DFT results

compound  symmetry  case  experiment  theory  remark  maximum zone-center phonon frequency (no LO-TO splitting) [cm⁻¹]
Sb4O2S2TeSe  Cm  -  -  rVV10  without LO-TO splitting  540
ordered Mg0.75Hg0.25O  No. 187  -  -  DFT-PBEsol  without LO-TO splitting  555
InAl2Sn  Fm-3m  -  -  PET-OMAD-S (machine-learned potential)  without LO-TO splitting  162
BeZn4S4Te  R3m  -1.2% uniaxial strain along [11-20]  -  PET-MAD-S 1.6 (machine-learned potential)  without LO-TO splitting  612
InGa3Al3As7  No. 160  -  -  DFT-r2SCAN  without LO-TO splitting  384
Na2Pd3O4  No. 71  -2% uniaxial strain parallel to [001]  -  DFT-PBEsol  without LO-TO splitting  568
B2NP  Pmc21  +2.4% biaxial strain in the (001) plane  -  DFT-r2SCAN  without LO-TO splitting  913
Mg3RhGa2  No. 71  +1% uniaxial strain parallel to [100]  -  MACE-MPA-0 (machine-learned potential)  doubtful: it relaxed to a cell whose proportions differ from the given one's by over 8%; without LO-TO splitting  269
TlSiP  No. 160  -  -  DFT-PBEsol  without LO-TO splitting  457
Ba2TlNbO6  No. 225  -  -  SevenNet-l3i5 (machine-learned potential)  without LO-TO splitting  740
Ge5Si3  Cm  +2% biaxial strain in the (010) plane, other dimensions held  -  PET-OMat-S (machine-learned potential)  without LO-TO splitting  378
W7Cu  No. 12  -  -  EAM (force field)  without LO-TO splitting  242
AuAgBi4  No. 123  -  -  PET-OMAD-S (machine-learned potential)  without LO-TO splitting  110
Ca2PdCuP2  No. 187  -  -  DFT-r2SCAN  without LO-TO splitting  340
Pt3Pd2  No. 164  -  -  DFT-HSE06  without LO-TO splitting  204
Hf3SnSe8  No. 3  -  -  MACE-MPA-0 (machine-learned potential)  without LO-TO splitting  195
NiPt3  No. 47  lattice parameters set to NiCu3 values  -  EAM (force field)  without LO-TO splitting  291
Nb2Co  I4/mmm  -  -  DFT-HSE06  without LO-TO splitting  224
ordered GaTe0.25S0.75  No. 156  -  -  vdW-DF2  without LO-TO splitting  297
PbCl4  No. 15  -  -  rVV10  without LO-TO splitting  307
SiO2  No. 72  -2.4% uniaxial strain parallel to [100]  unstrained SiO2 (P42/mnm): highest zone-centre phonon 966.2 cm⁻¹ (Raman)  DFT-PBEsol  without LO-TO splitting  1201
FeCoAl2  No. 225  -  -  EAM (force field)  without LO-TO splitting  285
ZrFeRhGa  F-43m  +1.5% biaxial strain in the (001) plane, other dimensions held  -  DFT-PBEsol  without LO-TO splitting  218
BiTeO  No. 139  -  -  PET-OMAD-S (machine-learned potential)  without LO-TO splitting  351
SrNiAuCd  No. 160  lattice parameters set to SrNiAuZn values  -  MACE-MPA-0 (machine-learned potential)  without LO-TO splitting  213
ordered Hf0.5Ti1.5Cu  No. 99  -  -  DFT-PBEsol  without LO-TO splitting  296
ordered Rb0.5Li0.5HCl2  No. 97  -  -  DFT-PBEsol  without LO-TO splitting  999
Ca6Bi3IBr2  No. 12  -  -  SevenNet-l3i5 (machine-learned potential)  without LO-TO splitting  187
Sc2CH2  No. 164  lattice parameters set to Sc2CF2 values  -  DFT (LDA)  without LO-TO splitting  959
Cs5CuO2Te  No. 123  -  -  DFT-PBEsol  without LO-TO splitting  608
NbAs  No. 109  (100) in-plane biaxial strain of +2.4%, no out-of-plane cell relaxation  NbAs (I41md): highest zone-centre phonon 268 cm⁻¹ (at room temperature, by Raman spectroscopy, on a single crystal)  PET-MAD-S 1.6 (machine-learned potential)  without LO-TO splitting  251
B4PAsSb2  No. 38  -  -  PET-MAD-S 1.6+D3(BJ) (machine-learned potential)  without LO-TO splitting  730